Calculated properties

| Compound | Space group | System | Method | Remark | Result | expt. |
|---|---|---|---|---|---|---|
| SrCa2Cu2 | Cc | neutral Cu-on-Ca antisite (3-fold site), 30-atom cell | r²SCAN | - | density of states N(E) averaged over approximately EF ± 0.4 eV 0.610 states/eV per atom | - |
| VFe14Ir | Cmmm, No. 65 | neutral antisite vanadium on the iron sublattice (site 2 of 6), supercell size: 32 atoms | r²SCAN | doubtful | density of states N(E) averaged over approximately EF ± 0.4 eV 0.542 states/eV per atom; degree of spin polarisation around EF -30.22 %; net magnetic moment of the simulation cell (spin only) 64.66 μ_B; largest on-site spin moment 2.801 μ_B | - |
| LiRaFeF6 | P312, No. 149 | neutral interstitial copper atom, supercell size: 27 atoms, reference: pure elements | mBEEF | doubtful: it includes the strain energy of another functional's geometry | formation enthalpy 2.03 eV | - |
| (100)-oriented InSn3 surface | I4/mmm, No. 139 | 7.0-Å-thick slab | HISS | doubtful | density of states N(E) averaged over approximately EF ± 0.2 eV 0.554 states/eV per atom | - |
| chalcopyrite AgAlS2 | I-42d | Rh substituting for Ag, 1 in 10 | HSE06 | doubtful | calculated largest Eg near the Fermi energy 1.852 eV | undoped AgAlS2 (I-42d): band gap = 3.13 eV (single crystal, room-temperature gap) |
| SrPb2Sn3Se9 | C2 | - | MACE-MPA-0 (machine-learned potential) | doubtful: it relaxed to a cell whose proportions differ from the given one's by over 8% | ΔEf -0.49 eV per atom | - |
| Mg3Ni2Ga | Fd-3m | Ge substituting for Ga, 1 in 4 | r²SCAN | - | density of states N(E) averaged over approximately EF ± 0.4 eV 0.429 states/eV per atom | - |
| V2NiPt3Si6 | Fmm2 | - | optPBE-vdW | - | net magnetization 0.13 μB/atom | - |
| (100)-oriented ThP2S6 surface | P4_2/m, No. 84 | 13.9-Å-thick slab | r2SCAN+SOC | - | γ_surf 0.30 J/m^2 | - |
| Na2TaVSe4 | P-6m2 | (11-20) surface, 8.6 Å film | HSE06 | - | electron affinity χ 4.22 eV | - |
| BaMg2PtAu | I4mm, No. 107 | - | HSEsol | - | density of states N(E) averaged over approximately EF ± 0.2 eV 0.362 states/eV per atom | - |
| SnZnTe2 | - | neutral tellurium monovacancy (next to 3 Sn) in a sheet, supercell size: 36 atoms | r²SCAN | doubtful | electron affinity χ 5.05 eV | - |